DFT (PBEsol) run on Pt3RuNi4 [Pmm2] finished: average DOS within approximately ±0.2 eV of the Fermi level = 1.582 states/eV per atom, spin polarisation near the Fermi level = -40.26 %, Voigt–Reuss–Hill shear modulus = 98.92 GPa, modulus of elasticity (Hill average) = 263.3 GPa, largest atomic spin magnetic moment = 0.644 Bohr magnetons, Poisson's ratio (Hill) = 0.331
DFT (PBEsol) run on Ag5Zn2 [P-1] finished: average DOS within approximately ±0.2 eV of the Fermi level = 0.266 states/eV per atom
DFT (PBEsol) run on cubic SrNiO3 finished: average DOS within approximately ±0.2 eV of the Fermi level = 1.112 states/eV per atom, spin polarisation near the Fermi level = -80.45 %
OFR2 run on CuIn2Bi [R3m], under 3 GPa finished: average DOS within approximately ±0.2 eV of the Fermi level = 0.430 states/eV per atom, mean Fermi speed = 9.127 10⁵ m/s
hybrid DFT (HSE06) run on ZrTi2MoZn2 [Cmmm], uniaxial strain ∥ [001]: -3% finished: average DOS within approximately ±0.2 eV of the Fermi level = 0.641 states/eV per atom, energy relative to the unstrained structure = 6.015 meV per atom, uniaxial normal stress (compression negative) = -4.079 GPa
DFT (r2SCAN) run on Ca4Mn3Zn [Pmm2] finished: average DOS within approximately ±0.2 eV of the Fermi level = 0.816 states/eV per atom, spin polarisation near the Fermi level = -24.15 %, largest atomic spin magnetic moment = 4.116 Bohr magnetons
DFT-LDA run on TaFeGa5 [P4/mmm], -0.75% biaxial strain in the (001) plane (remark: doubtful: the k-mesh, or the interpolation on it, may be too coarse) finished: average DOS within approximately ±0.2 eV of the Fermi level = 0.477 states/eV per atom
PBEsol+SOC run on Hf2Ti2N [Cmmm] finished: average DOS within approximately ±0.2 eV of the Fermi level = 0.743 states/eV per atom
BEEF-vdW run on YReNi4 [F-43m] finished: average DOS within approximately ±0.2 eV of the Fermi level = 1.015 states/eV per atom, spin polarisation near the Fermi level = -39.21 %, largest atomic spin magnetic moment = 1.704 Bohr magnetons
rev-vdW-DF2 run on AuSn4InSb4 [P2], -0.5% uniaxial strain along [001] (remark: doubtful) finished: average DOS within approximately ±0.2 eV of the Fermi level = 0.486 states/eV per atom
vdW-DF-cx run on SnBiS [C2/m], at 3 GPa finished: average DOS within approximately ±0.2 eV of the Fermi level = 0.237 states/eV per atom
DFT (PBEsol) run on Ag3Ru4 [R-3m] finished: average DOS within approximately ±0.2 eV of the Fermi level = 0.964 states/eV per atom
DFT-LDA run on MgTi3Ru4 [R-3m] finished: average DOS within approximately ±0.2 eV of the Fermi level = 0.680 states/eV per atom
DFT (PBEsol) run on fcc Co, uniaxial strain ∥ [001]: -2% finished: average DOS within approximately ±0.2 eV of the Fermi level = 1.131 states/eV per atom, mean Fermi speed = 3.766 10⁵ m/s, spin polarisation near the Fermi level = -73.67 %, largest atomic spin magnetic moment = 1.690 Bohr magnetons, energy relative to the unstrained structure = 2.324 meV per atom, uniaxial normal stress (compression negative) = -3.345 GPa [experiment: Co (cubic close-packed (fcc), nanocrystalline, Fm-3m): ordered moment = 1.8 μB (film, 21.6 nm, for Co, 300 K, SQUID magnetometry)]
DFT (r2SCAN) run on VGe2 [P6_222], biaxially strained by -2% in the (0001) plane (remark: doubtful: the average over energy may be far from the value at the Fermi level itself, and can even change the other way) finished: average DOS within approximately ±0.2 eV of the Fermi level = 0.606 states/eV per atom
hybrid DFT (HSE06) run on CoN [P-6m2] finished: average DOS within approximately ±0.2 eV of the Fermi level = 0.299 states/eV per atom, mean Fermi speed = 6.577 10⁵ m/s
hybrid DFT (HSE06) run on Pt7Cu [Fm-3m], under 5 GPa finished: average DOS within approximately ±0.2 eV of the Fermi level = 0.684 states/eV per atom
DFT (PBEsol) run on Mg5Sc3 [Cmmm] finished: average DOS within approximately ±0.2 eV of the Fermi level = 0.886 states/eV per atom, Voigt–Reuss–Hill shear modulus = 27.24 GPa, modulus of elasticity (Hill average) = 68.75 GPa, Poisson's ratio (Hill) = 0.262, longitudinal acoustic velocity (polycrystalline average) = 5.973 km s⁻¹, vt (polycrystal) = 3.393 km s⁻¹
DFT (PBEsol) run on InSb [R-3m] finished: average DOS within approximately ±0.2 eV of the Fermi level = 0.618 states/eV per atom, mean Fermi speed = 10.09 10⁵ m/s
DFT (r2SCAN) run on Ru3Ni [Pmm2] finished: average DOS within approximately ±0.2 eV of the Fermi level = 0.982 states/eV per atom, mean Fermi speed = 3.643 10⁵ m/s
DFT (r2SCAN) run on YTaGe [I4/mmm] finished: average DOS within approximately ±0.2 eV of the Fermi level = 0.910 states/eV per atom
DFT (PBEsol) run on Pt5CuAl4 [P4/mmm], keeping the Ni5CuAl4 lattice finished: average DOS within approximately ±0.2 eV of the Fermi level = 0.341 states/eV per atom, second-order elastic constant C11 = 466.9 GPa, second-order elastic constant C12 = 495.6 GPa, second-order elastic constant C13 = 492.9 GPa, second-order elastic constant C33 = 443.4 GPa, second-order elastic constant C44 = 206.4 GPa
DFT-LDA run on In3B2NAs4 [Imm2] finished: average DOS within approximately ±0.2 eV of the Fermi level = 0.173 states/eV per atom
DFT-LDA run on MoVS2Se2 [P-6m2] finished: average DOS within approximately ±0.2 eV of the Fermi level = 0.584 states/eV per atom, spin polarisation near the Fermi level = -19.51 %, largest atomic spin magnetic moment = 0.393 Bohr magnetons
DFT-LDA run on CoAu2In2 [P3m1] finished: average DOS within approximately ±0.2 eV of the Fermi level = 0.778 states/eV per atom, spin polarisation near the Fermi level = -42.04 %, largest atomic spin magnetic moment = 0.824 Bohr magnetons
mBEEF run on ZrIr [P4/mmm] finished: average DOS within approximately ±0.2 eV of the Fermi level = 0.843 states/eV per atom, mean Fermi speed = 5.173 10⁵ m/s
r2SCAN+rVV10 run on TiPt2S2Se4 [P3m1], at 0.5 GPa finished: average DOS within approximately ±0.2 eV of the Fermi level = 0.219 states/eV per atom, Voigt–Reuss–Hill shear modulus = 29.58 GPa, modulus of elasticity (Hill average) = 73.63 GPa, second-order elastic constant C11 = 160.5 GPa, second-order elastic constant C12 = 51.22 GPa, second-order elastic constant C13 = 26.47 GPa
MS-PBEl run on Co3Pd [Pmmn] finished: average DOS within approximately ±0.2 eV of the Fermi level = 0.573 states/eV per atom, spin polarisation near the Fermi level = -56.44 %, largest atomic spin magnetic moment = 1.952 Bohr magnetons
LAK run on ordered V3Al0.5Ga0.5 [Amm2], keeping the Ta6AlGa lattice finished: average DOS within approximately ±0.2 eV of the Fermi level = 1.024 states/eV per atom
DFT (PBEsol) run on RhCo5 [C2/m] finished: average DOS within approximately ±0.2 eV of the Fermi level = 1.293 states/eV per atom, spin polarisation near the Fermi level = -48.07 %, largest atomic spin magnetic moment = 1.719 Bohr magnetons
MS0 run on Ba2CoAuN [P4/mmm] finished: average DOS within approximately ±0.2 eV of the Fermi level = 0.444 states/eV per atom
HSE12s run on Co4NiPt4Cu [Cm] finished: average DOS within approximately ±0.2 eV of the Fermi level = 0.319 states/eV per atom, spin polarisation near the Fermi level = -20.81 %, largest atomic spin magnetic moment = 2.509 Bohr magnetons